Calculated properties

Formula; Symmetry; System; lab value; Functional; Remark; Result
wurtzite gallium monoarsenide; No. 186; -; "GaAs (F-43m): shear modulus = 46.6 GPa; GaAs (zincblende, F-43m): Young's modulus = 120 GPa"; GFN1-xTB (tight binding); -; "Voigt–Reuss–Hill shear modulus 29.59 GPa; polycrystalline Young's modulus (Hill) 75.32 GPa; elastic stiffness constant C11 97.88 GPa; elastic stiffness constant C12 37.58 GPa; elastic stiffness constant C13 27.25 GPa; elastic stiffness constant C33 117.5 GPa"
tellurium(IV) oxide; No. 96; (001) in-plane biaxial strain of +0.8%; "unstrained TeO2 (P41212): refractive index = 2.35; unstrained TeO2 (alpha, tetragonal paratellurite, P41212): electronic permittivity = 5.38 (single crystal, along c, 300 K, FT-IR reflectance); unstrained TeO2 (paratellurite, P41212): size of the birefringence = 0.16 (single crystal, at 589 nm)"; GGA-PBE; -; "wavenumber of the lowest-lying optical phonon at the Brillouin zone centre (negative if imaginary) 57.59 cm-1; average ε∞ 5.554; mean long-wavelength refractive index 2.357; ne − no 0.142"
alpha-elemental tin; -; uniaxially strained by -1.6% along [001]; unstrained Sn (Fd-3m): volume = 34.19 Å³/atom (diffraction); GGA-PBE; -; average volume per atom 36.7 Å³ per atom
SnSiO4; C2/m; +1% biaxial strain in the (100) plane; -; DFT-LDA; doubtful; hole conductivity effective mass (directional harmonic mean) 2.394 m0
Pb2TiSnO6; No. 123; -; -; SevenNet-0 (machine-learned potential); -; bulk modulus K 168 GPa
SrSc2SnO6; No. 155; -; -; r²SCAN; -; average volume per atom 12.9 Å³ per atom
yttrium orthotantalate; No. 4; under biaxial strain of +2.4% in the (001) plane, other dimensions fixed; -; GGA-PBEsol; -; "hole conductivity effective mass (directional harmonic mean) 1.918 m0; E(ε) − E(0) 18.16 meV/atom; ⟨σ∥⟩ (tension positive) 10.13 GPa"
zinc-blende aluminum monophosphide; No. 216; -; melting point = 2823 K (cubic); r²SCAN; -; "hole conductivity effective mass (directional harmonic mean) 0.365 m0; melting point 2233 K"
barium nickel tetrafluoride; No. 36; uniaxially strained by -1.5% along [100]; unstrained BaNiF4 (Cmc21): volume = 14.59 Å³/atom (296 K, diffraction); GGA-PBEsol; -; average volume per atom 14.2 Å³ per atom
molybdenum(IV) telluride; -; 2D form; -; DFT-LDA; -; ionization energy 5.07 eV
tin(II) selenide; -; 2D form, under an in-plane biaxial strain of +4.8%; -; SevenNet-0 (machine-learned potential); without LO-TO splitting; top zone-centre optical mode 167 cm-1
lithium bromide; No. 194; -; LiBr (NaCl structure, Fm-3m): band gap = 7.6 eV; GGA-PBE; -; calculated band gap 4.90 eV
Co2NiCu2; Imm2; -0.5% biaxial strain in the (010) plane; -; GGA-PBEsol; -; "unit-cell parameter a 2.438 Å; b lattice parameter 3.612 Å; lattice parameter c 12.18 Å; ρ_calc 9.405 g/cm^3; average distance from each atom to its closest neighbor 2.418 Å; shortest center-to-vertex distance in the Cu coordination polyhedron 2.420 Å"
Tl2SbBi; P4/mmm; -; -; LAK; doubtful; avg. Fermi velocity vF 7.442 10⁵ m/s
LuScO2I2; P4mm; -; -; PBE+D3(BJ); -; conduction-band effective mass 2.65 m0
LaAlGe; I41md; -; -; SevenNet-l3i5 (machine-learned potential); -; enthalpy of formation -0.73 eV/atom
LuAgNF; No. 160; -; -; MS2; -; hole conductivity effective mass (directional harmonic mean) 2.961 m0
Ru3Rh; No. 187; -; -; MACE-MPA-0 (machine-learned potential); -; "Voigt–Reuss–Hill shear modulus 191.8 GPa; polycrystalline Young's modulus (Hill) 483.6 GPa; elastic stiffness constant C11 642.1 GPa; elastic stiffness constant C12 206.3 GPa; elastic stiffness constant C13 188.0 GPa; elastic stiffness constant C33 584.8 GPa"
ordered InSe0.5S0.5; No. 187; -; -; PBE+D4; -; enthalpy of formation -0.53 eV/atom
Sc3InN4; I4/mmm; -; -; MACE-MPA-0 (machine-learned potential); -; average volume per atom 11.8 Å³ per atom
tin(II) oxide; -; 2D form; -; GGA-PBEsol; doubtful: it relaxed to a cell whose proportions differ from the given one's by over 8%; wavenumber of the lowest-lying optical phonon at the Brillouin zone centre (negative if imaginary) 96.08 cm-1
ordered SnSe0.5S1.5; -; 2D form; -; HSE06@PBE; -; calculated min. direct gap 1.964 eV
MnHgSSe; R3m; -; -; DFT-LDA; not the ground state; enthalpy of formation -0.11 eV/atom
Mo2AlNi; No. 25; at a pressure of 8 GPa; -; GGA-PBE; -; "N(EF) 1.112 states/eV per atom; avg. Fermi velocity vF 2.328 10⁵ m/s"
ZnSn2O5; Cmcm; -; -; SevenNet-l3i5 (machine-learned potential); -; enthalpy of formation -1.53 eV/atom
PbSi3C2Ge2; No. 156; -; -; r²SCAN; -; density of states N(E) averaged over approximately EF ± 0.2 eV 0.191 states/eV per atom
Ni3PtSi4; No. 6; -; -; PET-MAD-S 1.6 (machine-learned potential); -; average volume per atom 12.8 Å³ per atom
SiNbN2; No. 156; -; -; GGA-PBE; -; "density of states N(E) averaged over approximately EF ± 0.2 eV 0.658 states/eV per atom; avg. Fermi velocity vF 2.269 10⁵ m/s"
InScB2S6; No. 148; -; -; PET-OMat-S+D3(BJ) (machine-learned potential); -; wavenumber of the lowest-lying optical phonon at the Brillouin zone centre (negative if imaginary) 62.51 cm-1
HfCrC; No. 156; lattice fixed to that of HfMoC; -; GGA-PBEsol; -; "density of states N(E) averaged over approximately EF ± 0.2 eV 0.923 states/eV per atom; avg. Fermi velocity vF 1.985 10⁵ m/s; spin polarization near the Fermi level -34.87 %; maximum local spin moment 1.179 μB; Drude plasma energy ħω_p averaged over directions 3.161 eV; intraband plasma frequency ωp (E ∥ ab) 3.396 eV"
CoCuGeSi; No. 6; uniaxially strained by -1.6% along [010]; -; GGA-PBE; -; average volume per atom 13.5 Å³ per atom
AuAlSSe; Cc; -; -; PET-MAD-S 1.6+D3(BJ) (machine-learned potential); -; enthalpy of formation -0.73 eV/atom